Calculated properties

Within PET-MAD-S 1.6 (machine-learned potential), N4 Nb3 Zr1 (#166) (under an applied pressure of 6 GPa) is found to have a cell volume per atom of 10.9 Å^3/atom.
diamond cubic tin was studied in GGA-PBE, where its cell volume per atom equals 36.8 Å^3/atom. Experiment gives Sn (Fd-3m) a volume of 34.19 Å³/atom (diffraction).
zinc metatitanate (#221) (under an applied pressure of 8 GPa) was studied in GGA-PBE, where its cell volume per atom equals 10.9 Å^3/atom.
CeO2 (P42/mnm) was studied in PET-OMat-S (machine-learned potential), where its cell volume per atom equals 16.1 Å^3/atom. In the lab, CeO2 (Fm-3m) shows a volume of 13.18 Å³/atom (298 K, diffraction).
Within SevenNet-l3i5 (machine-learned potential), In3AsSb2 (Cc) (P1 order with 56% unlike pairs) is found to have a cell volume per atom of 34.2 Å^3/atom.
C16 Zr2Ni (I4/mcm) (-0.8% biaxial strain in the (001) plane) was studied in MACE-MPA-0 (machine-learned potential), where its cell volume per atom equals 18.6 Å^3/atom. As measured, unstrained Zr2Ni (I4/mcm) has a volume of 18.32 Å³/atom (diffraction).
Ba2 Sn3 (#71) (biaxially strained by -0.8% in the (010) plane) was studied in PET-OMat-S (machine-learned potential), where its cell volume per atom equals 36.5 Å^3/atom.
Within GGA-PBE, Co1 Ge1 Ni1 Si1 (#6) (uniaxial strain ∥ [001]: +1%) is found to have a cell volume per atom of 12.8 Å^3/atom.
Al1 Ga3 N4 (#156) (under an applied pressure of 5 GPa) was studied in PET-MAD-S 1.6 (machine-learned potential), where its cell volume per atom equals 10.9 Å^3/atom.
N2 Ti1 Zr1 (#166) (uniaxial strain ∥ [11-20]: -3.6%) was studied in PET-OMAD-S (machine-learned potential), where its cell volume per atom equals 10.4 Å^3/atom.
Cu2 Hg1 Ni1 (#123) was studied in PET-OMat-S (machine-learned potential), where its cell volume per atom equals 13.8 Å^3/atom.
Within GGA-PBEsol, Sr2TiZrO6 (I4/m) is found to have a cell volume per atom of 12.8 Å^3/atom.
Co1 Pt1 (#221) was studied in LAK, where its cell volume per atom equals 14.5 Å^3/atom. In experiments on Co1 Pt1 (P4/mmm), the volume is 13.34 Å³/atom (diffraction).
Within SevenNet-0 (machine-learned potential), Co7 Fe3 (#38) (biaxially strained by -1% in the (001) plane) is found to have a cell volume per atom of 10.8 Å^3/atom.
2H-silicon carbide (#186) (hexagonal wurtzite as starting point) was studied in DFT-LDA, where its cell volume per atom equals 10.1 Å^3/atom. Experiment gives it a volume of 10.34 Å³/atom (diffraction).
Nb1 Ni1 Si1 (#216) (biaxially strained by -0.75% in the (111) plane) was studied in SevenNet-0 (machine-learned potential), where its cell volume per atom equals 15.1 Å^3/atom.
Within PBEsol+D3(BJ), Al1 In4 Sb5 (#44) is found to have a cell volume per atom of 32.8 Å^3/atom.
Within GGA-PBE, Ca6 O2 Pb1 Sn1 (#225) is found to have a cell volume per atom of 23.0 Å^3/atom.
Within revTPSS, Hf1 O8 Si1 Sn2 (#65) is found to have a cell volume per atom of 11.3 Å^3/atom.
Co1 Hf1 P1 Zr1 (#11) was studied in GGA-PBE, where its cell volume per atom equals 16.4 Å^3/atom.
Ag1 Cu2 Ni1 (#119) (uniaxial strain ∥ [110]: +2.4%) was studied in GGA-PBEsol, where its cell volume per atom equals 12.5 Å^3/atom.
Within rigid-ion Morse (force field), Mg1 O2 Zn1 (#156) (uniaxial strain ∥ [0001]: +2.4%) is found to have a cell volume per atom of 11.9 Å^3/atom.
Ge1 Pt4 V1 (#187) (biaxially strained by +2.4% in the (0001) plane) was studied in AM05, where its cell volume per atom equals 15.1 Å^3/atom.
tantalum arsenide (#109) (biaxially strained by -0.8% in the (001) plane) was studied in GGA-PBEsol, where its cell volume per atom equals 17.0 Å^3/atom.